C3H6N8O6 (space group P-1, triclinic), at a pressure of 1 GPa; r2SCAN+D3(BJ); mean atomic volume 9 Å^3/atom [measured: C3H6N8O6 (P-1) at ambient pressure: volume = 10.13 Å³/atom (298 K, diffraction)]
HfZrTi2O8 (space group Cm, monoclinic); HSE06 hybrid DFT; calculated direct band gap 4.544 eV
Sc3Se2S2 (space group C2/m), +2% uniaxial strain along [010]; PET-OMat-S (machine-learned potential); mean atomic volume 23 Å^3/atom
thallium nitrite (space group P3121, trigonal), biaxially strained by -1.2% in the (0001) plane; MACE-MPA-0 (machine-learned potential); strain energy Es 0.510 meV per atom; mean in-plane stress σ∥ (positive = tensile) -0.394 GPa
Cd3ZnS3Te (space group P3m1), -1% uniaxial strain along [11-20]; HSE06 hybrid DFT; calculated direct band gap 0.579 eV
C16F8I2 (space group P21/c), at 8 GPa; r2SCAN+D3(BJ); CBM effective mass 2.05 mₑ
Al3Mo2Cu (space group P4/mmm, tetragonal); HSE06 hybrid DFT; electronic DOS in a window of about ±0.2 eV centered on the Fermi energy 0.362 states/eV per atom; GH 60.16 GPa; modulus of elasticity (Hill average) 158.0 GPa; C11 206.8 GPa; C12 122.8 GPa; C13 85.05 GPa
ScMnPb (space group P4/nmm, tetragonal); HSE06 hybrid DFT (remark: doubtful: it includes the strain energy of another functional's geometry); E_f -0.2 eV per atom
W3Se2Te4 (space group P-6m2), +2% biaxial strain in the (0001) plane; r2SCAN+rVV10; calculated bandgap energy 0.3 eV
UNi2P2O10 (space group P-1, triclinic); HISS; calculated direct band gap 4.910 eV; harmonic average of the effective mass of holes over crystal directions 2.325 mₑ; maximum spin magnetic moment on a single atom 1.755 Bohr magnetons
Ag3BiTe4 (space group C2/m); HLE17; electronic DOS in a window of about ±0.2 eV centered on the Fermi energy 0.427 states/eV per atom
NbPdAg (space group I4mm), on the lattice of ZrPdAg; MACE-MPA-0 (machine-learned potential); C11 77.62 GPa; C12 111.5 GPa; C13 71.30 GPa; C33 176.3 GPa; C44 61.05 GPa
CdSnS (space group P21/m, monoclinic); GGA-PBEsol; average distance from the Cd site to its 6 nearest neighbors 3.003 Å
ZrMnO4 (space group P21/c, monoclinic), at a pressure of 6 GPa; HSE06 hybrid DFT; calculated bandgap energy 2.5 eV
RbNaAuBr4 (space group Pmmm); MS-PBEl; electronic DOS in a window of about ±0.2 eV centered on the Fermi energy 0.307 states/eV per atom
BeSrCaFeO6 (space group F-43m); SCAN; electronic DOS in a window of about ±0.2 eV centered on the Fermi energy 0.300 states/eV per atom; electron spin polarization in an energy window around EF -99.99 %; maximum spin magnetic moment on a single atom 2.280 Bohr magnetons